Computed values

According to r2SCAN+SOC, Au4Ag3 in I4/mmm (remark: doubtful: it includes the strain energy of another functional's geometry) has an energy of formation of 0.0 eV/atom.

At the HISS+SOC level, Ca2AuCu in P4/mmm shows a lowest optical phonon at the zone centre (negative if imaginary) of 30.45 cm⁻¹.

At the rVV10 level, MgGeSe2 in P63mc (remark: without LO-TO splitting) shows a top optical phonon of 302 cm-1.

When unstrained NiSi (Pnma) is measured, the plasma energy is 3.8 eV (Drude fit to optical constants). At the r²SCAN level, NiSi in Pmmn (keeping the NiAl lattice) shows a density of states within about 0.2 eV of the Fermi level of 0.257 states/eV per atom, a mean Fermi velocity of 4.480 10⁵ m/s, a Drude plasma energy (mean over directions) of 3.794 eV and a resistivity times mean free path, ρλ (mean over directions) of 19.03 10⁻¹⁶ Ω m².

At the PET-OMAD-S (machine-learned potential) level, LiNbO3-type MgSnO3 shows a bulk modulus of 160 GPa.

At the r²SCAN level, Na2CsNbO4 in I-42m (-1% biaxial strain in the (001) plane) (remark: without LO-TO splitting) shows a top optical phonon of 812 cm-1.

According to HSE06, InAlPSb in R3m has an energy of formation of -0.3 eV/atom.

At the PET-OMAD-S (machine-learned potential) level, La2SeO5 in Aem2 shows a volume of 17 Å³/atom.

At the SevenNet-0 (machine-learned potential) level, Li4Sr3SnGeN6 in Cm shows an elastic Debye temperature of 398.3 K.

According to HSE06, ordered Hf0.5Zr0.5B2 in P6/mmm has a lowest optical phonon at the zone centre (negative if imaginary) of 188.7 cm⁻¹.

According to r²SCAN, ordered MgSe0.25Te0.75 in I-42m ((001) in-plane biaxial strain of +1.6%) has a strain normal to the (001) plane of -2.209 %.

According to HSE06, ZrTaO4F in P2221 has an energy of formation of -3.3 eV/atom.